Simulation summary

| Formula | Space group | System | Theory | Remark | Volume [A^3/atom] | experiment |
|---|---|---|---|---|---|---|
| KSrHf₂O₆ | P4/mmm, No. 123 | - | PBEsol | - | 14.0 | - |
| PbSbO₂Br | P2₁/m, No. 11 | - | r²SCAN+rVV10 | - | 22.2 | - |
| Cs₂NaTaSe₄ | I-42m, No. 121 | - | SCAN | - | 35.2 | - |
| SrYSi | P4/nmm, No. 129 | - | MACE-MPA-0 (machine-learned potential) | - | 29.8 | - |
| ordered InP₀.₅As₀.₅ | C2/m, No. 12 | - | r2SCAN | - | 21.9 | - |
| RbNaZnO2 | C2/c | - | PBEsol | - | 15.6 | - |
| PdAuCu₂ | R3m, No. 160 | - | HISS | - | 14.4 | - |
| CsO₃Cl | R3m, No. 160 | - | MACE-MPA-0 (machine-learned potential) | - | 21.7 | volume 19.67 Å³/atom (298 K, diffraction) |
| Ba₂LaRuO₆ | P-1, No. 2 | -0.5% biaxial strain in the (100) plane | HSE06 | not the ground state | 15.5 | unstrained Ba2LaRuO6 (P-1): volume 15.59 Å³/atom (diffraction) |
| Ti₃Pd | Pm-3n, No. 223 | - | SCAN+rVV10 | - | 15.8 | - |
| SbN₂Se₂ | C2/m, No. 12 | - | LDA | - | 23.7 | - |
| GaAl3BAs5 | R3m | - | GFN1-xTB (tight binding) | - | 20.4 | - |
| SrPdCuGe2 | I-4m2 | at 8 GPa | LDA | - | 17.0 | - |
| Sc₄AgAl₃ | Pmmm, No. 47 | - | LDA | - | 18.4 | - |
| TaNi | P4/nmm, No. 129 | +0.75% biaxial strain in the (001) plane | r²SCAN+SOC | - | 14.3 | - |
| InGa₄SbP₄ | Cm, No. 8 | - | r2SCAN | - | 22.8 | - |
| CoPdSi | F-43m | - | r2SCAN | - | 13.5 | - |
| MgAl₂GeO₆ | R3, No. 146 | - | SevenNet-0+D3(BJ) (machine-learned potential) | - | 9.1 | - |
| CsCu₄P₃ | R-3m, No. 166 | - | LDA | - | 17.5 | - |
| ordered Ga₀.₂₅Sc₀.₇₅N | R-3m, No. 166 | - | SCAN | - | 10.9 | - |
| ScTiP | P4/nmm, No. 129 | - | GAM | - | 16.1 | - |
| AuCu₄Pd | F-43m, No. 216 | - | HSE06 | - | 13.4 | - |
| ordered Ta₀.₅Nb₀.₅As | Imm2, No. 44 | - | r2SCAN | - | 17.5 | - |
| cubic Laves phase TaCr₂ | - | - | GAM | - | 13.7 | TaCr2 (P63/mmc): volume 14.11 Å³/atom (diffraction) |
| CsSiSe3 | P-1 | - | r2SCAN | - | 33.7 | - |
| Mg₆In₂N | P4/mmm, No. 123 | - | r2SCAN | - | 19.1 | - |
| TaNb₂As₅ | Cmc2₁, No. 36 | - | r2SCAN | - | 21.3 | - |
| ThOHBr | R-3m, No. 166 | - | HSE06+D3(BJ) | - | 17.2 | - |
| YZnSbO | R-3m | - | PBEsol | - | 19.2 | - |
| cubic BaFeO3 | Pm-3m | at 3 GPa | rSCAN | - | 12.0 | BaFeO3 (R3m) at ambient pressure: volume 13.08 Å³/atom (293 K, diffraction) |
| MgGa2Se3Te | P1 | +0.75% uniaxial strain along [010] | PBEsol | - | 26.7 | - |
| MgCd3S2Se2 | R3m | at 4.5 GPa | vdW-DF3-opt1 | - | 24.3 | - |